Computed values

Compound  Symmetry  Case  Functional  Remark  Result  experiment
rhombohedral S₂SeZn₃  R3m  -  HSE06  -  theoretical lowest direct band-gap energy E_dir 2.633 eV  -
Rb2SrIn  P4/mmm  -  PBEsol  -  lowest ω_opt(Γ) (< 0 if imaginary) 33.10 1/cm  -
monoclinic Al₃AsGaN₃  Pm  -  rMS-RPBEl  -  atomic volume 13.4 Å^3/atom  -
trigonal SeSnTe  P3̄m1  -  LDA  -  near-Fermi-level density of states (DOS, window half-width ≈ 0.2 eV) 0.542 states/eV per atom  -
orthorhombic Nb₅Ni  Cmmm  +1% equibiaxial strain in (001)  MACE-MPA-0 (machine-learned potential)  -  atomic volume 17.2 Å^3/atom  unstrained Nb5Ni (Fd-3m): volume 16.44 Å³/atom (diffraction)
trigonal CdMg₂P₂  P3m1  -  HSE06  -  theoretical band gap 1.38 eV  -
cubic SZn  -  ε_[001] = +1%, uniaxial  PET-MAD-S 1.6 (machine-learned potential)  -  strain-induced change in total energy 0.409 meV atom⁻¹; stress along the uniaxial loading direction (positive for tension) 0.634 GPa  -
tetragonal In₂N₄ScY  P4mm  ε_[001] = -2%, uniaxial  HSE06  -  theoretical lowest direct band-gap energy E_dir 1.756 eV  -
CuAgHgSnS4  I-4  -  PBEsol+D3(BJ)  -  atomic volume 21.7 Å^3/atom  -
rhombohedral AlGa₃N₄  R3m  ε_[112̄0] = +0.8%, uniaxial  HSE06  -  mean lateral strain ε_lat -0.198 %  -
monoclinic AsAuCO  P2₁/m  -  rVV10  -  lowest ω_opt(Γ) (< 0 if imaginary) 34.41 1/cm  -
monoclinic Ga₃LaO₆  Pc  -  PBEsol  -  mh* (harmonic average over directions) 2.466 m_0; shear modulus (VRH average) 61.95 GPa; VRH Young's modulus 165.5 GPa; highest phonon frequency at q = 0 for the cell used in the calculation 691.9 1/cm; energy of mixing ΔE_mix (reference states: La₂O₃ and Ga₂O₃, both in space group Pbcn) 31.38 meV atom⁻¹; VRH Poisson's ratio 0.336  -
LuMoO4Cl  P-1  +2% biaxial strain in the (001) plane  PBEsol  -  εs 10.0  -
B19 AuTi  -  -  HSE06  -  magnetic moment per atom 0.65 μ_B/atom  -
orthorhombic Al₂Mo₃W₃  Pmm2  -  TM  doubtful: it includes the strain energy of another functional's geometry  heat of formation -0.15 eV atom⁻¹  -
tetragonal Al₂MgTe₄  I422  -  TPSS  doubtful: it includes the strain energy of another functional's geometry  heat of formation -0.45 eV atom⁻¹  -
monoclinic AgBi₂CuS₂Te₂  C2  -  r2SCAN  without LO-TO splitting  highest Γ-point phonon frequency 271 1/cm  -
trigonal Ge₂MgYZn  P3m1  -  MACE-MPA-0 (machine-learned potential)  -  heat of formation -0.44 eV atom⁻¹  -
Ba3SrTa2O9  P-3m1  +2% biaxial strain in the (0001) plane, other dimensions held  rVV10  -  theoretical band gap 3.37 eV  -
rhombohedral CaCd₂Se₄Zn  R3m  -  MACE-MPA-0 (machine-learned potential)  doubtful: the cell is unstable against strain in DFT  elastic constant C11 50.69 GPa; elastic constant C12 35.39 GPa; elastic constant C13 28.04 GPa; elastic constant C33 67.81 GPa; elastic constant C44 -9.56 GPa  -
Na5H3F2  C2/m  -  r2SCAN+SOC  doubtful: it includes the strain energy of another functional's geometry  heat of formation -1.35 eV atom⁻¹  -
hexagonal AlC₂Hf₄Te  P6̄m2  -  LAK  -  theoretical band gap 0.00 eV  -
rhombohedral Bi₂GeTe₄  R3̄m  -  LDA  -  atomic volume 31.2 Å^3/atom  volume 29.61 Å³/atom (diffraction)
trigonal Al₂Mg₂S₃Te₂  P3̄m1  -  LDA (VWN)  -  mh* (harmonic average over directions) 0.347 m_0  -